Simulation summary

PET-OMAD-S (machine-learned potential) run on InGaAlP3 (space group Imm2, #44) finished: volume = 21.9 Å^3/atom
DFT (PBE) run on BAlAsSb (space group P3m1, #156), at 4 GPa finished: volume = 20.2 Å^3/atom
revPBE run on ScInN2 (space group R-3m, #166) finished: volume = 12.6 Å^3/atom
DFT-LDA run on Na2CdPb (space group F-43m, #216) finished: volume = 22.8 Å^3/atom [experimental value: volume = 25.22 Å³/atom (diffraction)]
r2SCAN meta-GGA run on NbWSi2 (space group Pmmm, #47), at 3 GPa finished: volume = 14.7 Å^3/atom
DFT (PBEsol) run on K3NaFeCl6 (space group R-3m) finished: volume = 28.2 Å^3/atom [experimental value: K3NaFeCl6 (R-3c): volume = 26.28 Å³/atom (diffraction)]
SevenNet-0 (machine-learned potential) run on PbSi5 (space group P3m1, #156) (remark: doubtful: it relaxed to a cell whose proportions differ from the given one's by over 8%) finished: volume = 23.6 Å^3/atom
DFT (PBEsol) run on Ge4Si (space group Imma), +1.5% biaxial strain in the (001) plane finished: volume = 22.6 Å^3/atom
MACE-MPA-0 (machine-learned potential) run on HfTaNb2C4 (space group C2/m, #12) finished: volume = 11.6 Å^3/atom
GFN1-xTB (tight binding) run on Ga4P3As (space group Amm2), at 1.5 GPa finished: volume = 22.3 Å^3/atom
PET-MAD-S 1.6 (machine-learned potential) run on Pb3ZrTi2O9 (space group Pmm2), +1% biaxial strain in the (001) plane finished: volume = 13.6 Å^3/atom
DFT (PBEsol) run on ferroelectric LiNbO3 finished: volume = 10.5 Å^3/atom [experimental value: volume = 10.63 Å³/atom (293 K, diffraction)]
r2SCAN meta-GGA run on Si3Ge2Sn (space group Imm2), +1.2% biaxial strain in the (001) plane finished: volume = 23.5 Å^3/atom
SevenNet-l3i5 (machine-learned potential) run on CdSiH3F3 (space group Pmmm, #47) finished: volume = 14.5 Å^3/atom
DFT-LDA run on Y2InGaO6 (space group P-6m2, #187) finished: volume = 12.9 Å^3/atom
r²SCAN+rVV10 run on Cd2SSe (space group Amm2) finished: volume = 23.3 Å^3/atom
DFT-LDA run on Ga2TeSe (space group R3m) finished: volume = 26.5 Å^3/atom
PBE+D3(BJ) run on GeSnS2Se2 (space group P3m1, #156) finished: volume = 22.4 Å^3/atom
DFT (PBEsol) run on HfZr3Se8 (space group I-42m, #121) finished: volume = 23.3 Å^3/atom
r2SCAN meta-GGA run on AgScPBr (space group R3m, #160) finished: volume = 22.9 Å^3/atom
DFT-LDA run on CrTaC2 (space group P4/mmm, #123) (remark: doubtful) finished: volume = 9.7 Å^3/atom
DFT (PBE) run on Au2PdIn3Sn6 (space group Cm) finished: volume = 26.7 Å^3/atom
r2SCAN meta-GGA run on YNi2P2 (space group I4/mmm, #139) finished: volume = 13.9 Å^3/atom
SevenNet-0 (machine-learned potential) run on PtNi3 (space group C2/m, #12), +1% uniaxial strain along [010] finished: volume = 12.2 Å^3/atom